CdCo₂F₆(10-11) in P-31m, No. 162, film 13.2 angstroms in thickness by HSE06 → average nearest-neighbor distance 2.035 Å, film thickness measured between the outermost atomic centers 12.36 Å, minimum atomic pair distance r_min 1.946 Å
6H-silicon carbide, Ge substituting for C (site 3 of 3), substituted fraction x = 1/24 by r2SCAN → substitution energy E_sub 5.2 eV
Sc₂Mn₂Ga₂C(100) in C2/m, No. 12, film 13.0 angstroms in thickness by GAM (remark: doubtful) → vacuum work function 3.8 eV
InGa₃Al₃N₇ in R3m, No. 160, neutral Ga-on-Al antisite (site 3 of 3), vs. pure elements, 42 atoms/cell by N12 (remark: doubtful: it includes the strain energy of another functional's geometry) → energy of formation 1.4 eV
BiGaO3 in R-3, N substituting for O, 1 in 24 by PBEsol (remark: doubtful: it relaxed to a cell whose proportions differ from the given one's by over 8%) → net magnetic moment of the simulation cell (spin only) 1 μB, largest single-site spin moment (m_max) 0.631 μB
LaRhNiSnAs(100) in P4/nmm, No. 129, film 4.3 angstroms in thickness by PBEsol → vacuum work function 4.0 eV
RbBr2Cl in Cm, (010) surface, 10.2 Å film by PBEsol → ionization energy 6.3 eV
YH₆Cu₃O₆Cl₃ in P-3m1, No. 164 by r2SCAN+D3(BJ) (remark: not the ground state) → largest single-site spin moment (m_max) 0.712 μB
Zr3Al2O in P4132 by r2SCAN+rVV10 → calculated E_g 0.0 eV
MnAu₄Al₂ in I4/mmm, No. 139, Mg substituting for Mn, substituted fraction x = 1/4 by PBEsol → D(E) averaged from about 0.4 eV below to about 0.4 eV above E_F 0.393 states/eV per atom, spin polarisation near the Fermi level -6.09 %, net magnetic moment of the simulation cell (spin only) 3.693 μB, largest single-site spin moment (m_max) 3.646 μB
Sc4InSnC2 in P-6m2, (11-20) surface, 8.3 Å film by HSE06 → vacuum work function 3.2 eV
LaY₃LuP₅ in Cm, No. 8 by r2SCAN → density ρ 5.179 g/cc, average nearest-neighbor distance 2.815 Å, cell parameter a 12.81 Å, lattice parameter b 5.746 Å, length of lattice vector c 9.058 Å, conventional-cell β 135.0 degrees
Sc₂Rh₃Ga in P-3m1, No. 164, neutral Rh monovacancy (next to 3 Ga and 5 Sc), vs. pure elements, 36 atoms/cell by HSE06 (remark: doubtful: it includes the strain energy of another functional's geometry) → energy of formation 2.5 eV
Sr6InAl in I4/mmm, (100) surface, 8.6 Å film by LDA → D(E) averaged from about 0.2 eV below to about 0.2 eV above E_F 0.934 states/eV per atom
Y₂ZrRh₃(10-10) in P-3m1, No. 164, film 8.2 angstroms in thickness by PBEsol → D(E) averaged from about 0.2 eV below to about 0.2 eV above E_F 0.554 states/eV per atom
Co₄PtNi(11-20) in P6/mmm, No. 191, film 6.0 angstroms in thickness by PBEsol → vacuum work function 5.1 eV
TiV3C2AsP in Cm by PBEsol → E_form -0.8 eV atom⁻¹
InAl₄AsSb₄ in R3m, No. 160, Mg substituting for In, substituted fraction x = 1/4 by r2SCAN → substitution energy E_sub 0.0 eV
Ta₄Rh(110) in I4/m, No. 87, film 15.1 angstroms in thickness by PBEsol → surface formation energy 3.6 J/m²
Ni₄Zn(110) in I4/m, No. 87, film 3.9 angstroms in thickness by PBEsol → D(E) averaged from about 0.2 eV below to about 0.2 eV above E_F 1.613 states/eV per atom, spin polarisation near the Fermi level -68.79 %, largest single-site spin moment (m_max) 0.591 μB
chalcopyrite zinc tin arsenide in I-42d, No. 122, Hf substituting for Sn, substituted fraction x = 1/8 by HSE06 → calculated largest spacing between adjacent energy levels near the Fermi level 1.023 eV, calculated ε(lowest unoccupied) − ε(highest occupied) 1.023 eV [lab value: undoped ZnSnAs2 (I-42d): band gap 0.7 eV (polycrystal, thermal gap from Arrhenius slope of high-temperature conductivity)]
Mg₂SeTe in R3m, No. 160 by DD-r2SCANH → calculated largest spacing between adjacent energy levels near the Fermi level 3.400 eV, calculated ε(lowest unoccupied) − ε(highest occupied) 3.400 eV
HfZr₄NbN₆ in P3m1, No. 156, Se substituting for N (site 6 of 6), substituted fraction x = 1/18 by r2SCAN → cell parameter a 3.256 Å, length of lattice vector c 15.98 Å, mean dopant–neighbour distance over the 6 closest atoms 2.593 Å, atomic volume change ΔΩ/Ω_0 4.099 %
La₃RhNi₂Sn₃, slab cut parallel to the (10-10) plane, thickness ≈ 13 Å, indices referred to the ordered cell, Y substituted for the outermost La by SG4 → vacuum work function 3.1 eV